Computed values

Q: What does DFT-PBEsol give for CsCl-type TiCu?
A: The average volume per atom is 14 Å3/atom.
Experimentally, TiCu (P4/mmm) has a volume of 14.08 Å³/atom (diffraction).